MACE-MPA-0 (machine-learned potential) run on LiInTe2 in R3m (remark: without LO-TO splitting) finished: top optical phonon = 374 cm⁻¹
revTPSS run on InB3P4 in P-43m (remark: without LO-TO splitting) finished: top optical phonon = 641 cm⁻¹
GFN1-xTB (tight binding) run on Al3P2As in P3m1 (remark: without LO-TO splitting) finished: top optical phonon = 414 cm⁻¹
EAM (force field) run on Fe2Co2Pd in R3m (remark: without LO-TO splitting) finished: top optical phonon = 281 cm⁻¹
revPBE run on 2H-Si, -2.25% (0001) biaxial strain (remark: without LO-TO splitting) finished: top optical phonon = 516 cm⁻¹ [measured: unstrained Si (4-layer polytype, P63/mmc): highest zone-centre phonon = 516 cm⁻¹ (powder, Raman at room temperature)]
PET-OMat-S (machine-learned potential) run on Co3Pt2Pd3 in P4mm (remark: without LO-TO splitting) finished: top optical phonon = 233 cm⁻¹
PET-MAD-S 1.6 (machine-learned potential) run on HfPtSi in Pnma (remark: without LO-TO splitting) finished: top optical phonon = 391 cm⁻¹
GGA-PBE run on CaF2-type NiSi2, +3% biaxial strain parallel to (001), zero out-of-plane strain (remark: without LO-TO splitting) finished: top optical phonon = 295 cm⁻¹